Calculated properties

CuSnF7 (Imma) was studied in r²SCAN, where its E_form equals -2.17 eV/atom. Within r2SCAN+U, Ca4Mn4ScO11 (P1, #1) is found to have an E_form of -2.75 eV/atom. K3W2Cl9 (R3) was studied in r²SCAN, where its computed smallest direct band-gap energy Eg,dir equals 1.49 eV. Within r2SCAN+rVV10, CaSb2F12 (R-3, #148) is found to have an E_form of -2.88 eV/atom. Within PBE, MnO2 (R-3m, #166) is found to have a cell volume per atom of 12.9 Å^3/atom. In the lab, MnO2 (P42/mnm) shows a volume of 9.24 Å³/atom (diffraction). NaTaF6 (Fm-3m) was studied in PBE, where its mass density equals 3.42 g/cc, its signed distance to the hull of all other phases (positive above) equals -101 meV atom⁻¹ and its cohesive energy (E_coh) equals 5.27 eV/atom. Within r²SCAN, MnCo3N (P4/mmm, #123) is found to have an E_form of -0.06 eV/atom. Within r2SCAN+rVV10, Nb2CO2 (R-3m, #166) is found to have a mass density of 6.40 g/cc, a signed distance to the hull of all other phases (positive above) of 141 meV atom⁻¹, a cohesive energy (E_coh) of 7.22 eV/atom and an electronic DOS g(EF) of 0.18 per eV per atom. Zr3Ir (I-42m, #121) was studied in r²SCAN, where its highest magnetic moment on any atom equals 0.14 Bohr magnetons, its magnetisation μ0M equals 0.03 T, its absolute spin polarisation at the Fermi level equals 8 % and its energy of the lowest non-ferromagnetic order relative to the ferromagnetic state equals 6 meV per magnetic atom. Within r²SCAN, Ca5IrCd4 (P-1, #2) is found to have a mass density of 5.01 g/cc, a signed distance to the hull of all other phases (positive above) of 42 meV atom⁻¹, a cohesive energy (E_coh) of 2.53 eV/atom and an electronic DOS g(EF) of 0.66 per eV per atom. Within r2SCAN+D4, C4H10O3Se3 (P1) is found to have a cell volume per atom of 11.8 Å^3/atom. HgBr2 (C2/m) was studied in r2SCAN+rVV10, where its cell volume per atom equals 31.6 Å^3/atom. Measurements on HgBr2 (Cmc21) find a volume of 32.73 Å³/atom (diffraction). KGeI3 (P2_1/m, #11) was studied in r2SCAN+rVV10, where its mass density equals 4.15 g/cc, its signed distance to the hull of all other phases (positive above) equals 34 meV atom⁻¹ and its cohesive energy (E_coh) equals 2.70 eV/atom. Within r²SCAN, Li4Ni3O6 (C2/m, #12) is found to have a highest magnetic moment on any atom of 1.58 Bohr magnetons, a magnetisation μ0M of 0.00 T and an energy of the lowest non-ferromagnetic order relative to the ferromagnetic state of -1 meV per magnetic atom. Within HSE06, LiYSiO4 (Pbcn, #60) is found to have a cell volume per atom of 10.3 Å^3/atom. BaNi2ThO6 (Fm-3m, #225) was studied in r2SCAN+U, where its E_form equals -2.26 eV/atom. KOsO3 (R-3, #148) was studied in r2SCAN+rVV10, where its magnetic moment equals 0.00 Bohr magnetons per atom. ordered Ga2Se0.5S2.5 (P1, #1) was studied in r²SCAN, where its r2SCAN-calculated ε_inf equals 5.80. NaMnPO4 (R-3, #148) (transition: Néel) was studied in r2SCAN+U fit to orders, where its paramagnetic Curie temperature θp by total-energy mapping of magnetic orders equals -322 K, its magnon bandwidth W from a fit to the energies of magnetic configurations equals 33 meV and its spin-wave velocity (total-energy mapping) equals 10.7 km s⁻¹. Within HSE06, LiZrAsS (P3m1, #156) is found to have a magnetic moment of 0.00 Bohr magnetons per atom. Within r²SCAN, β-YAl3 (R-3m) is found to have a shear modulus of 55.4 GPa and a modulus of elasticity of 134 GPa. WO2I2 (I4/mmm, #139) was studied in PBE, where its cell volume per atom equals 27.0 Å^3/atom. Within r²SCAN, NaSrRu4Ge4 (F222, #22) is found to have an E_form of -0.35 eV/atom. NaNbSe2 (P6_3/mmc, #194) was studied in PBE, where its mass density equals 5.48 g/cc, its signed distance to the hull of all other phases (positive above) equals -49 meV atom⁻¹ and its cohesive energy (E_coh) equals 4.35 eV/atom. Within HSE06 under pressure (with r2SCAN+rVV10's cells and pressures), ordered KW1.5Mo1.5Te3 (P-6, #174) is found to have a derivative of the minimum direct HSE06 bandgap with respect to ln V of 0.06 eV. Within r²SCAN, TcMnAl2 (Fm-3m, #225) is found to have an E_form of -0.42 eV/atom. Mg2NiMnO4 (P4/mmm, #123) was studied in PBE, where its mass density equals 4.78 g/cc, its signed distance to the hull of all other phases (positive above) equals 204 meV atom⁻¹, its cohesive energy (E_coh) equals 4.83 eV/atom and its electronic DOS g(EF) equals 0.31 per eV per atom. Fe3Pt (Pm-3n, #223) was studied in r²SCAN, where its magnetic moment equals 2.33 Bohr magnetons per atom. In the lab, Fe3Pt (Cu3Au (L1_2) type, ordered, Pm-3m) shows a saturation moment per atom of 2.2 μB (extrapolated to 0 K, magnetization). Within r²SCAN, Li2UF8 (I4/mmm) is found to have an E_form of -3.31 eV/atom. Within r²SCAN, Mn2Fe6C (Fm-3m, #225) is found to have an E_form of 0.17 eV/atom. Within r²SCAN, RuReCl6 (P-31m, #162) is found to have an E_form of -0.78 eV/atom. KBe2(BO3)F2 (R32) was studied in HSE06, where its computed band gap equals 8.14 eV. Experimentally, it has an optical gap of 8.45 eV (UV absorption edge).